Simulation summary

C4H3N3 [Pc], uniaxial strain ∥ [001]: +1.5% | r2SCAN+D3(BJ)-ATM | orientationally averaged effective hole mass (harmonic average): 5.592 mₑ | ΔE vs. the undeformed cell: 0.366 meV/atom | axial stress under uniaxial loading (tensile positive): 0.726 GPa
ordered Hg0.25Zn0.75S [Amm2], ordered, space group Imm2 | DFT-PBEsol | E_form: -0.63 eV per atom
Ni3 Y2 [Cmce] | OFR2 | E_form: -0.41 eV per atom
NiCuAl [Imma] | PBEsol+DMFT | largest long-lived d-shell local moment in the paramagnetic state: 0.080 Bohr magnetons | largest equal-time local magnetic moment of any d shell: 0.991 Bohr magnetons | ratio of the quasiparticle effective mass to the band mass: 1.336
Mo1 Nb1 [Pm-3m], uniaxial strain ∥ [110]: -3% | DFT-PBEsol | calculated bandgap: 0.00 eV
β-arsenic tritelluride, (0001)-plane biaxial strain: +2.25% | PET-OMat-S+D3(BJ) (machine-learned potential) | ΔE vs. the undeformed cell: 5.130 meV/atom | ⟨σ∥⟩ (tension positive): 1.329 GPa
Y2ScIrGa3Sn2 [Amm2] | SevenNet-0 (machine-learned potential) (remark: doubtful: it relaxed to a cell whose proportions differ from the given one's by over 8%) | atomic volume: 21.5 A^3/atom
SiGe4 [R-3m], -1% biaxial strain in the (11-20) plane | DFT-PBEsol | calculated Eg (direct): 0.153 eV; vs expt.: Si0.2Ge0.8 (hexagonal (lonsdaleite, 2H) random alloy, P63/mmc): band gap = 0.57 eV (nanostructure, 4 K, photoluminescence)
argyrodite Li6PO5Br, (001)-plane biaxial strain: +1% | DFT-r2SCAN | CBM effective mass: 0.56 mₑ
ScBiO3 [Cc], -0.75% uniaxial strain along [001] | DFT-PBEsol | CBM effective mass: 0.50 mₑ
Zr6AuSn [Pm-3] | AM05 | atomic volume: 20.8 A^3/atom
Pt5CoAl4 [P4/mmm] | BEEF-vdW (remark: doubtful: it relaxed to a cell whose proportions differ from the given one's by over 8%) | E_form: -0.74 eV per atom
Hf3 Si4 Ta4 Ti1 [Amm2] | DFT-r2SCAN | atomic volume: 16.8 A^3/atom
C10H5ClF2N2OS [P-1] | HSE06+D3(BJ) | calculated Eg (direct): 3.659 eV
N4 Nb2 Ta1 V1 [Pmm2], 3 GPa | PET-MAD-S 1.6 (machine-learned potential) | atomic volume: 10.2 A^3/atom
La3 Mg4 Sr1 [I4_1/amd] | v2-sregTM | N(E) within ~0.4 eV of EF: 1.071 states/eV per atom